[hybrid DFT (HSE06)] C18H12ClCu2N4O2 [Ama2, #40]: calculated band gap = 2.7 eV
[r2SCAN+rVV10] La6Sb3AsS2 [C2/m]: calculated band gap = 0.0 eV
[hybrid DFT (HSE06)] C7H8KNO3 [P2_1/c, #14]: calculated band gap = 4.2 eV
[DFT (r2SCAN)] La5O4F7 [C2, #5]: calculated band gap = 5.1 eV
[hybrid DFT (HSE06)] NiTa2Se7 [C2/m, #12]: calculated band gap = 0.0 eV
[hybrid DFT (HSE06)] PaHSe [P-6m2]: calculated band gap = 0.0 eV
[DFT (r2SCAN)] AuPd6W [P4/mmm, #123]: calculated band gap = 0.0 eV
[hybrid DFT (HSE06)] Li2O2 [C2/m, #12]: calculated band gap = 4.9 eV [experiment: Li2O2 (P63/mmc): optical gap 3.0 eV (powder, 295 K, UV/Vis diffuse reflectance)]
[GW (G0W0@r2SCAN)] Al2Ca3N4 [C2/c, #15]: calculated band gap = 4.4 eV
[DFT (r2SCAN)] Ir2PdMgO6 [Cmmm, #65]: calculated band gap = 0.0 eV
[DFT (r2SCAN)] Ni10LaSi2 [P4/nmm, #129]: calculated band gap = 0.0 eV
[DFT (r2SCAN)] CaH4C4O6 [C222_1, #20]: calculated band gap = 5.2 eV
[r2SCAN+U+rVV10] MnTl2LiCl5 [Cmc2_1, #36]: calculated band gap = 3.2 eV
[hybrid DFT (HSE06)] CrBaIO6 [P312, #149]: calculated band gap = 3.5 eV
[hybrid DFT (HSE06)] C16H10N4 [P-1, #2]: calculated band gap = 2.5 eV
[DFT (r2SCAN)] Cs4AmO4 [C2/m]: calculated band gap = 0.3 eV
[r2SCAN+rVV10] GaRb3Cl6 [Cmc2_1, #36]: calculated band gap = 3.9 eV
[hybrid DFT (HSE06)] CrLi7N4 [P4_2/nmc, #137]: calculated band gap = 1.7 eV
[DFT (r2SCAN)] Ca6Al7O16F [I-42d]: calculated band gap = 4.4 eV
[hybrid DFT (HSE06)] SrAsF5 [Pbcm, #57]: calculated band gap = 6.8 eV
[hybrid DFT (HSE06)] Co2O3F [Cmcm]: calculated band gap = 1.0 eV
[hybrid DFT (HSE06)] NiScP [P2_1/m, #11]: calculated band gap = 0.0 eV
[hybrid DFT (HSE06)] PbSr2F6 [Immm, #71]: calculated band gap = 6.3 eV
[DFT (r2SCAN)] AgCu2SbSe4 [I-42m]: calculated band gap = 0.0 eV